Simulation summary

| Compound | Space group | System | Functional | Remark | Formation enthalpy [eV per atom] | experimental value |
|---|---|---|---|---|---|---|
| STeZn2 | R3m, No. 160 | - | SevenNet-0 (machine-learned potential) | - | -0.6 | - |
| TaNb2Ge6 | C222 | - | GGA-PBE | - | -0.3 | - |
| Co2Ge2Nd | I4/mmm, No. 139 | - | GGA-PBEsol | not the ground state | -0.6 | - |
| GeSe8SiSn2 | P-1, No. 2 | - | MACE-MPA-0 (machine-learned potential) | - | -0.2 | - |
| MoP2 | C2/m | - | DFT-LDA | doubtful: it includes the strain energy of another functional's geometry | -0.6 | - |
| AlI6InO18 | P3, No. 143 | - | PBEsol+D3(BJ) | doubtful: it includes the strain energy of another functional's geometry | -0.8 | - |
| 1T-Se2Ti | - | - | optB86b-vdW | doubtful: it includes the strain energy of another functional's geometry | -1.1 | - |
| Ag5IO6 | R-3c, No. 167 | - | PBE+D4 | doubtful: it includes the strain energy of another functional's geometry | -0.1 | - |
| SSe3Ta3 | Cm, No. 8 | - | r²SCAN | doubtful: it includes the strain energy of another functional's geometry | -0.8 | - |
| CN2Nb3 | P6_322, No. 182 | - | SCAN | doubtful: it includes the strain energy of another functional's geometry | -1.1 | - |
| La3NbO7 | Cmcm | - | DFT-LDA | - | -3.6 | - |
| S2V | P-3m1, No. 164 | - | PW91 | doubtful: it includes the strain energy of another functional's geometry | -1.0 | - |
| Pt2Si3 | P63/mmc | - | MACE-MPA-0 (machine-learned potential) | - | -0.5 | - |
| Al3Ni | R-3m, No. 166 | - | GGA-PBE | - | -0.2 | Al3Ni (orthorhombic, Pnma): formation enthalpy = -36 kcal/mol (298 K) |
| spinel Ga2O4Zn | Fd-3m, No. 227 | - | TPSS | doubtful: it includes the strain energy of another functional's geometry | -1.8 | - |
| Mo2ReS8W | Imm2, No. 44 | - | PBE+D3(BJ) | - | -0.8 | - |
| beta-Ge3N4 | P6_3/m, No. 176 | - | revPBE+D3(BJ) | doubtful: it includes the strain energy of another functional's geometry | -0.1 | Ge3N4 (phase not stated): formation enthalpy = -65.3 kJ/mol (298 K) |
| CGeSi2 | Cm, No. 8 | - | GGA-PBEsol | - | 0.3 | - |
| FeCo5 | Cm | - | WC | doubtful: it includes the strain energy of another functional's geometry | 0.0 | - |
| LaNiBN | P4/nmm | - | r²SCAN | doubtful: it includes the strain energy of another functional's geometry | -1.1 | - |
| Ge10Si5Sn | Imm2, No. 44 | - | PET-OMat-S (machine-learned potential) | - | 0.0 | - |
| Cd2O8SSe | Pm, No. 6 | - | MACE-MPA-0 (machine-learned potential) | - | -1.3 | - |
| O5TiW | Pmm2, No. 25 | - | GGA-PBEsol | doubtful: it includes the strain energy of another functional's geometry | -2.4 | - |
| NaBiAsBr | R3m | sheet, 1 layer | PBE+D3(BJ) | - | -0.5 | - |
| NbWTeS3 | - | sheet | DFT-LDA | - | -0.8 | - |
| O4PSb | P2_1/m, No. 11 | 2D sheet, 1 layer | PBE+D3(BJ) | - | -1.9 | - |
| Al2Ga3Sb5 | Imm2, No. 44 | - | r²SCAN | doubtful: it includes the strain energy of another functional's geometry | -0.2 | - |
| BaO9Sr2Ti3 | P3m1, No. 156 | - | GGA-PBEsol | - | -3.2 | - |
| NiSiTa | F-43m, No. 216 | - | GGA-PBEsol | - | -0.4 | - |
| CGeSiSn | P3m1, No. 156 | - | GGA-PBEsol | doubtful: it includes the strain energy of another functional's geometry | 0.4 | - |
| MoSe2 | P2_1/m, No. 11 | - | rev-vdW-DF2 | - | -0.6 | MoSe2 (P63/mmc): formation enthalpy = -234.2 kJ/mol (powder, 298.15 K, fluorine-combustion calorimetry) |
| GaInN3Sc | P3m1, No. 156 | - | PET-OMat-S+D3(BJ) (machine-learned potential) | - | -0.7 | - |